First-principles data

We ran r²SCAN on GaB4N4P [R3m] and found that its density is 4.096 g/cc, its average nearest-neighbor distance ⟨d_NN⟩ is 1.630 Å, its unit-cell parameter a is 2.832 Å, its c lattice constant is 35.01 Å and its ⟨d_NN⟩ (Ga site, 4-fold coordination) is 1.858 Å.
When dicopper antimonide [Fm-3m] is calculated with GGA-PBEsol, the computed E_g is 0.00 eV. When Cu2Sb (P4/nmm) is measured, the band gap is 0 eV (a metal, no gap).
When Ga8P4As3Sb [P3m1] is calculated with r2SCAN-L, the volume is 22.2 Å³ per atom.
When CsAlSe3 [Cc] (+0.8% biaxial strain in the (001) plane) is calculated with BEEF-vdW, the volume is 36.5 Å³ per atom.
When Pb3STeSe [C2/m] is calculated with vdW-DF-cx (remark: doubtful), the hole eff. mass (directional harmonic avg.) is 0.130 mₑ.
When Pb4SnS3Se2 [Imm2] (biaxially strained by -3% in the (100) plane) is calculated with GGA-PBEsol (remark: without LO-TO splitting), the maximum zone-center phonon frequency (no LO-TO splitting) is 217 cm-1.
We ran HSE06+BSE on tetrachloroplumbane [I-42m] and found that its E_b^exc of the direct-exciton ground state is 2.048 eV and its lowest optically allowed excitonic transition energy is 1.741 eV.
We ran r²SCAN on MgY2 [P4/mmm] and found that its unit-cell parameter a is 3.732 Å, its c lattice constant is 12.83 Å, its density is 3.757 g/cc and its average nearest-neighbor distance ⟨d_NN⟩ is 3.344 Å.
We ran GFN1-xTB (tight binding) on In2GaAl2P5 [I-4m2] and found that its volume is 23.4 Å³ per atom.
When Ga6P2AsSb3 [P3m1] is calculated with LDA, the computed E_g is 0.00 eV.
We ran r2SCAN+rVV10 on FeC4O4 [Ibam] and found that its enthalpy of formation is -0.69 eV per atom. When Fe3(CO)12 (P21/c) is measured, the formation enthalpy is -1849 kJ/mol (298 K, high-temperature microcalorimetry).
When GaAl4N5 [I-4] is calculated with GGA-PBEsol, the enthalpy of formation is -1.28 eV per atom.
When Co3NiMn4 [Im-3m] is calculated with MS0, the volume is 11.6 Å³ per atom.
We ran LDA on MoGeC2 [P3m1] and found that its enthalpy of formation is 0.53 eV per atom.
When Sr3Se2Te [P-3m1] is calculated with LDA, the enthalpy of formation is -2.00 eV per atom.
We ran GFN1-xTB (tight binding) on spinel GeSi2N4 (P = 7.5 GPa) and found that its computed minimum direct band gap is 3.573 eV.